First-principles data

We ran PBE0 on ordered In0.75Ga0.25P0.75Sb0.25 [R3m, rhombohedral] and found that its calculated Eg is 1.4 eV.

We ran PET-OMat-S (machine-learned potential) on hexagonal Mn3Ge [P6_3/mmc, hexagonal] ((0001) in-plane biaxial strain of +2.4%, no out-of-plane cell relaxation) and found that its min. optical phonon freq. at Γ (imag. as negative) is 94.04 cm^-1.

We ran HSE06 hybrid DFT on Hg2LiBSe4 [I-4, tetragonal] (-3% isotropic strain within the (001) plane) and found that its min. optical phonon freq. at Γ (imag. as negative) is 32.25 cm^-1.

When the calcium lanthanum tantalum oxide Ca2LaTaO6 [R-3, rhombohedral] is calculated with MACE-MPA-0 (machine-learned potential), the volume per atom is 15 A^3/atom.

When ordered HfSi0.5Ge0.5 [Amm2, orthorhombic] (using the Ti2SiGe cell parameters) is calculated with PBEsol+SOC, the calculated Eg is 0.0 eV.

We ran DFT-LDA on RbK5P2 [P3m1] (remark: without LO-TO splitting) and found that its highest phonon wavenumber at q = 0 (without LO–TO splitting) is 177 cm^-1.

We ran MS-B86bl on the vanadium gallium oxide VGaO3 [R-3, rhombohedral] and found that its largest atomic spin magnetic moment is 1.851 μ_B.

We ran r2SCAN meta-GGA on the strontium calcium zirconium nitride SrCa2Zr3N6 [C2/m, monoclinic] and found that its hole eff. mass (directional harmonic avg.) is 0.423 m_e, its highest zone-center phonon frequency of the computed cell is 612.6 cm^-1 and its formation energy referenced to the R-3m phases of CaZrN2 and SrZrN2 is 14.58 meV per atom.

When V3CN2 [Ima2, orthorhombic] (using the Ta3CN2 cell parameters) is calculated with PBEsol+DMFT, the max. long-lived d moment (PM state) is 0.156 μ_B, the maximum short-time (τ = 0) d-shell moment is 1.775 μ_B and the ratio of the quasiparticle effective mass to the band mass is 1.313.

We ran HSE06 hybrid DFT on ordered Mg0.75Zn0.25Se [P-43m, cubic] (remark: doubtful: it includes the strain energy of another functional's geometry) and found that its formation energy referenced to the F-43m phases of ZnSe and MgSe is 8.534 meV per atom.

We ran MACE-MPA-0 (machine-learned potential) on In2CO [I-42d] (remark: without LO-TO splitting) and found that its highest phonon wavenumber at q = 0 (without LO–TO splitting) is 548 cm^-1.

When the Ti-Ag-Zn compound TiAg2Zn [I4/mmm, tetragonal] is calculated with r2SCAN meta-GGA, the density is 8.499 g/cc, the mean nearest-neighbour (NN) spacing is 2.753 Å, the lattice parameter a is 4.497 Å, the cell length c is 6.357 Å and the mean distance between the silver site and the 12 closest atoms is 2.895 Å.

We ran DFT (PBEsol) on In2Al2SbAs3 [Cm] and found that its min. optical phonon freq. at Γ (imag. as negative) is 42.34 cm^-1.

We ran LDA+SOC on diamond-cubic Ge and found that its DOS within ~0.4 eV of EF is 0.046 states/eV per atom.

When InAlP2 [R3m] (+3% biaxial strain in the (11-20) plane) is calculated with r2SCAN meta-GGA, the calculated Eg is 1.4 eV. Experimentally, In0.5Al0.5P (zincblende random alloy, F-43m) has a smallest direct gap of 2.6 eV (film, low-temperature optical absorption).

When BaSb2O6 [P4/mmm, tetragonal] is calculated with revTPSS, the calculated Eg is 0.0 eV.